Calculated properties

β-cristobalite SiO₂ in #122, (110) in-plane biaxial strain of +3% by evGW@r2SCAN => calculated minimum direct band gap 9.856 eV [observed: unstrained SiO2 (P42/mnm): optical gap = 8.75 eV (single crystal, 290 K, optical absorption threshold)]
Kr in P63/mmc, at 2 GPa by rVV10 => atomic volume 34.9 Å³ per atom
WCo₂GeSi₂ in #99 by r²SCAN (remark: without LO-TO splitting) => highest phonon wavenumber at q = 0 (without LO–TO splitting) 386 cm⁻¹
SrCa₂Zn intermetallic in #123 by PET-OMat-S (machine-learned potential) => G_VRH 12.43 GPa, Hill-averaged Young's modulus 30.51 GPa, C11 42.13 GPa, C12 6.86 GPa, C13 10.57 GPa, C33 29.15 GPa
Ca₂Sb₂O₇ in #12 by r2SCAN+D3(BJ) => formation energy -2.22 eV/atom
Nb₄B₂SnTe in #187, uniaxial [112̄0] strain of -2.4% by r²SCAN => avg. transverse strain ε_T 0.661 %
W₂TaAl₃ intermetallic in #65 by PBEsol (remark: without LO-TO splitting) => highest phonon wavenumber at q = 0 (without LO–TO splitting) 345 cm⁻¹
Ba₄ZnCdAs₄ (barium zinc cadmium arsenide) in #8 by PET-OMat-S (machine-learned potential) (remark: doubtful: this method may have relaxed the cell to another structure than the given one) => G_VRH 16.50 GPa, Hill-averaged Young's modulus 41.78 GPa
Cs₂GeF₂Cl₄ in #139, at a pressure of 3 GPa by r²SCAN => relative volume change -14.67 %
LaZn₃In intermetallic in #107 by optB88-vdW => atomic volume 21.3 Å³ per atom
Cd₂Pb₂AsP₂Sb in #5 by PBEsol => formation energy 0.12 eV/atom
ε-Cu₃Sn in #59, ε_biax = -3.6% in the (010) plane, all other strains zero by MACE-MPA-0 (machine-learned potential) => E_strain 32.59 meV per atom, average in-plane stress (σ_xx + σ_yy)/2 (tensile > 0) -11.28 GPa
GdCuO₂ (gadolinium copper oxide) in #194, at a pressure of 3 GPa by PBEsol => atomic volume 15.3 Å³ per atom
Pb₂H₂O₂ClBr in #156 by PBEsol (remark: without LO-TO splitting) => highest phonon wavenumber at q = 0 (without LO–TO splitting) 3578 cm⁻¹
CsRbH4N2 in Pm, -3% biaxial strain in the (001) plane by PBEsol => atomic volume 15.4 Å³ per atom
Ta3Al5 in Cmmm by GAM => lowest q = 0 optical phonon frequency ν_opt (minus sign if imaginary) 99.20 cm⁻¹
V2Fe in P-3m1, on the lattice of V2Ru by r²SCAN (remark: without LO-TO splitting) => highest phonon wavenumber at q = 0 (without LO–TO splitting) 272 cm⁻¹
MgZrCu intermetallic in #129 by PET-OMat-S (machine-learned potential) => G_VRH 38.17 GPa, Hill-averaged Young's modulus 95.94 GPa, C11 116.3 GPa, C12 38.96 GPa, C13 46.46 GPa, C33 95.94 GPa
GaIn3As4 in P-3m1, +4.5% shear strain between [1-100] and [0001] by r2SCAN+D3(BJ) (remark: doubtful) => density of states within about 0.2 eV of the Fermi energy 0.360 states/eV per atom
Cd₂Al₂Se₅ (cadmium aluminum selenide) in #164 by HSE12s => calculated E_gap 1.43 eV
TiMoNiAu intermetallic in #99 by HSE06 => calculated E_gap 0.00 eV
MgTaCo₂ intermetallic in #123, (001) in-plane biaxial strain of +0.8% by HISS => net magnetic moment μ 0.57 μ_B/atom
Y₄ScAlN₆ (yttrium scandium aluminum nitride) in #12 by HSE06 => atomic volume 13.1 Å³ per atom
Cr2Ru5Ir in I4/mmm by r²SCAN (remark: not the ground state; doubtful: the cells may be in different spin or electronic states, so their differences needn't come from the stated change) => crystallographic density D_x 12.64 g/cm^3, average nearest-neighbor distance 2.648 Å, a-axis length 5.297 Å, c-axis lattice parameter 7.509 Å, mean interatomic distance between iridium and its 12 nearest neighbouring atoms 2.650 Å, mean interatomic distance between ruthenium and its 12 nearest neighbouring atoms 2.650 Å